DFT results

* TiPt2Se6 [P-3m1, no. 164], +2.4% (0001) biaxial strain: PBE+D3(BJ) lattice parameter along the a axis 3.775 angstrom, c 15.26 angstrom, density 8.039 g/cm^3, average distance from each atom to its closest neighbor 2.553 angstrom, distance from titanium to the closest atom in its first coordination shell 2.610 angstrom, maximum distance from Ti to its first-shell neighbors 2.610 angstrom
* Pb4SSeTe2 [C2, no. 5]: HSE06 calculated band gap 1.1 eV
* Sn8S3Se5 [C2/m, no. 12]: r²SCAN density 5.714 g/cm^3, average distance from each atom to its closest neighbor 2.943 angstrom, lattice parameter along the a axis 14.53 angstrom, b 8.396 angstrom, c 7.277 angstrom, conventional unit-cell parameter β 109.4 °
* Sc2InAlO6 [R3, no. 146]: MACE-MPA-0 (machine-learned potential) volume 11 A^3/atom
* KYS2 [R-3m, no. 166], under uniaxial strain of +3% in the [1-100] direction, other dimensions fixed: HSE06@PBE calculated band gap 3.5 eV; vs lab value: KYS2 (R-3m): band gap = 4.01 eV (doped, band edge in photoluminescence excitation)
* TaMoN2 [P-3m1, no. 164]: WC electronic density of states near the Fermi level (within about 0.2 eV) 0.388 states/eV per atom
* Mo3IrO8 [R-3, no. 148]: PBE electronic density of states near the Fermi level (within about 0.4 eV) 0.362 states/eV per atom, spin polarization near the Fermi level 43.72 %, largest single-site spin moment (m_max) 0.921 Bohr magnetons
* BiSn [Fm-3m, no. 225]: LDA volume 30 A^3/atom